DFT results

[PET-OMat-S (machine-learned potential)] ZrCrCSi (space group R3m, rhombohedral): formation energy from the elements = -0.3 eV/atom
[r²SCAN] Cd2STe (space group P3m1): lowest zone-center optical phonon frequency (negative if imaginary) = 33.06 cm-1
[GW (G₀W₀@PBE)] K2SnCl6 (space group Fm-3m, cubic): calculated E_g^dir = 4.679 eV
[r²SCAN] BC8 Sn: average volume per atom = 32 Å³ per atom; vs experiment: Sn (I41/amd): volume = 27.05 Å³/atom (diffraction)
[LDA] Se (space group Pm-3m, cubic), at 1 GPa: N(E) within ~0.2 eV of E_F = 0.493 states/eV per atom, ⟨v_F⟩ = 16.02 10⁵ m/s
[rigid-ion Morse (force field)] Ge2SnSiO8 (space group Pm, monoclinic), +0.5% biaxial strain in the (001) plane: E(ε) − E(0) = 0.671 meV atom⁻¹, mean in-plane stress (negative in compression) = 2.215 GPa
[GGA-PBEsol] HfSnO4 (space group P2/c, monoclinic): formation energy from the elements = -2.7 eV/atom
[PBE+D3] PbSi4C5 (space group R3m, rhombohedral): average volume per atom = 12 Å³ per atom
[GGA-PBEsol] GeIn2S2Te2 (space group I-4m2, tetragonal): average volume per atom = 26 Å³ per atom
[GGA-PBEsol] 2H-BaMnO3 (space group P6_3/mmc, hexagonal) (remark: not the ground state): highest spin moment of any atom = 2.688 μB; vs experiment: ordered moment = 1.31 μB (for Mn, 1.7 K, neutron powder diffraction)
[PBE+D3(BJ)] tetradymite-type Sb2SeTe2, +2% biaxial strain in the (0001) plane: lowest zone-center optical phonon frequency (negative if imaginary) = 49.01 cm-1
[GGA-PBEsol] NaHF2 (space group R-3m, rhombohedral), -3.6% uniaxial strain along [0001]: average lateral strain = 1.675 %
[GW (G₀W₀@PBEsol)] wurtzite ZnS (space group P6_3mc, hexagonal): calculated E_g^dir = 3.400 eV; vs experiment: band gap = 3.91 eV (2H, 2 K, gap at Gamma)
[GGA-PBEsol] PtPd2NiSi4 (space group Pm, monoclinic), at 3 GPa: distance from palladium to the furthest atom in its first coordination sphere = 2.827 angstrom, volumetric change = -1.602 %
[GGA-PBEsol] K4HI3 (space group P4/mmm): hole conductivity effective mass (directional harmonic mean) = 8.236 m0, G_Hill = 6.40 GPa, E_Hill = 16.32 GPa, c11 = 20.01 GPa, c12 = 12.21 GPa
[GGA-PBE] monoclinic Na2CO3, +2.4% biaxial strain in the (100) plane: cell parameter a = 8.828 angstrom, b-axis length = 5.468 angstrom, lattice constant c = 6.291 angstrom, volumetric mass density = 2.372 g cm⁻³, nearest-neighbor distance averaged over all atoms = 1.692 angstrom, min. Na–1NN distance = 2.351 angstrom; vs experiment: Na2CO3 (C2/m): a = 8.92, b = 5.245, c = 6.05 Å (single crystal, 295 K, single-crystal X-ray diffraction, on the paper's own axes); unstrained Na2CO3 (C2/m): density = 2532 kg/m³ (293 K)